CdMnBr2Cl2, sheet; HSE; ionisation energy: 7.58 eV
zinc-blende cadmium telluride(110) surface, 9.4 Å film; PBEsol+D3(BJ); ionisation energy: 5.36 eV [measured: ionisation energy = 5.78 eV ((110) face)]
HgZn5Te6 [Cm], (010) surface, 13.0 Å film; PBEsol+D3; ionisation energy: 5.16 eV
Cu2WS2Se2 [Cmm2], sheet, 1 layer; PBE+D3(BJ) (remark: doubtful); ionisation energy: 5.53 eV
rosiaite-type strontium metaantimonate(11-20) surface, 10.7 Å film; HSE; ionisation energy: 8.37 eV
InGaSe2, sheet; HSE; ionisation energy: 6.42 eV
wurtzite zinc oxide(10-10) surface [P63mc], 11.2 Å film; GGA-PBEsol; ionisation energy: 5.85 eV [measured: ionisation energy = 7.82 eV ((10-10) face)]
ZrTiO4 [C2/m], (110) surface, 11.0 Å film; r²SCAN; ionisation energy: 7.33 eV
potassium hexafluorobromate (KBrF6) [R-3], (11-20) slab, 3.8 Å film; GGA-PBEsol; ionisation energy: 8.43 eV
protactinium diantimonide (PaSb2), (100) film, about 9 Å thick; r²SCAN; ionisation energy: 4.43 eV
H-lanthanum borate(010) surface, 5.1 Å film; PBE+D4; ionisation energy: 6.53 eV
InGaAl2N4(100) surface [I-4], 6.8 Å film; GGA-PBEsol; ionisation energy: 4.78 eV
columbite titanium dioxide(001) surface, 4.9 Å film; HSE; ionisation energy: 8.03 eV [measured: TiO2 (P42/mnm): ionisation energy = 7.36 eV (single crystal, (001) face, photoelectron spectroscopy)]
Ge2Sc2Se2Te3(010) surface [Cm], 5.7 Å film; HSE; ionisation energy: 5.12 eV
magnesium metavanadate (MgV2O6) [C2/m], (010) slab, 3.5 Å film; HSEsol; ionisation energy: 8.63 eV
CuInTe2 [P3m1], (11-20) surface, 8.8 Å film; HSE; ionisation energy: 5.10 eV
LiBeAs(001) surface [P4/nmm], 6.1 Å film; LDA; ionisation energy: 3.49 eV
Bi2TeSe2 [C2/m], sheet, 2 layers; HSE; ionisation energy: 5.54 eV
GaS [P-6m2], sheet, 4 layers; r2SCAN+D3(BJ); ionisation energy: 5.96 eV [measured: GaS (P63/mmc): ionisation energy = 6.5 eV (ultraviolet photoemission in ultrahigh vacuum)]
hafnium silicate (HfSiO4) [Cmmm], (010) slab, 6.5 Å film; PBE0@PBE; ionisation energy: 9.04 eV
NaBiO2(001) surface [C2/c], 9.6 Å film; LAK; ionisation energy: 4.72 eV
SnSiO4(100) surface [I-4], 5.3 Å film; HSE; ionisation energy: 8.98 eV
GaAl4Sb5 [R3m], (11-20) surface, 6.5 Å film; r²SCAN; ionisation energy: 5.09 eV
In2TeSe [Cm], sheet, 2 layers; HSE06@PBE (remark: doubtful); ionisation energy: 5.52 eV
Cd2SeTe(100) surface [P4/nmm], 8.3 Å film; WC; ionisation energy: 4.86 eV
CdI2-type magnesium bromide, sheet, 2 layers; PBE+D3; ionisation energy: 7.22 eV
GeS, neutral S-on-Ge antisite in a sheet, 32-atom cell; r²SCAN (remark: doubtful); ionisation energy: 5.23 eV
corundum-type indium oxide(0001) surface [R-3c], 12.1 Å film; GGA-PBE; ionisation energy: 6.38 eV [measured: In2O3 (Ia-3): ionisation energy = 8.15 eV]
KMgSb(10-10) surface [P63mc], 8.3 Å film; GGA-PBEsol; ionisation energy: 2.64 eV
Mg5Se2Te3(100) surface [C2/m], 4.6 Å film; r²SCAN; ionisation energy: 5.58 eV
In2AlPSb2 [P3m1], (11-20) surface, 8.7 Å film; LDA; ionisation energy: 5.01 eV
Si3H, sheet; GGA-PBE; ionisation energy: 4.83 eV